Rb2Pt3USe6 (Fmmm): calculated and measured properties

Volume. Calculations give 27.19 Å³/atom with r²SCAN+rVV10. Measurements give 27.03 Å³/atom (100 K, diffraction).